Task: estimate the r2SCAN result for the (101) surface of AgCd2AlO4 in I-42m (remark: may be polar).
Answer: surface energy 1.18 J/m²

Task: estimate the r2SCAN result for the (001) surface plane of La2MgRh4Ge3 in P-4m2, #115 (slab: large).
Answer: adsorption energy of S by r2SCAN -2.757 eV

Task: estimate the r²SCAN+rVV10 result for CoZn15Sn16Sb16As16 in P1, #1.
Answer: bulk modulus 57 GPa

Task: estimate the r2SCAN result for the (102) surface plane of Sr3MgGe2O8 in C2/c, #15.
Answer: surface energy 1.10 J/m²

Q: What does r2SCAN give for the (010) surface plane of ZrAsTe in Immm, #71?
A: The work function is 5.07 eV.

Measurements on Ni0.5Pt0.5 (alloy, Fm-3m) find an ordered moment of 0.28 μB (for Ni, magnetic diffuse neutron scattering). Measurements on NiPt (disordered, Fm-3m) find a saturation moment per atom of 0.25 μB (disordered, vibrating sample magnetometer).
Q: What does r2SCAN give for L10 NiPt?
A: The largest atomic moment is 0.97 μB, the magnetisation is 0.57 T, the size of the spin polarisation at Fermi level is 61 % and the lead of parallel spins over the best other order is 37 meV per magnetic atom.

Q: What does r²SCAN+U give for SrBiFeTiO6 in R3, #146?
A: The formation energy is -2.48 eV per atom.

Task: estimate the r2SCAN result for a neutral C vacancy in HfZr2Al4C6 in R-3m (C-rich).
Answer: formation energy 0.04 eV

Q: What does HSE06 give for CaGeN2 in I-42d?
A: The net magnetic moment is 0.00 μB per atom.

Q: What does PBEsol give for Ta5Ru6Rh in Immm, #71?
A: The formation energy is -0.34 eV per atom.

Task: estimate the r²SCAN+rVV10 result for Ba2Mg3F10 in C2/m, #12.
Answer: shear modulus 40 GPa and Young's modulus 104 GPa

Q: What does r²SCAN+U give for NiAsO3 in P1, #1?
A: The shear modulus is 49 GPa and the Young's modulus is 126 GPa.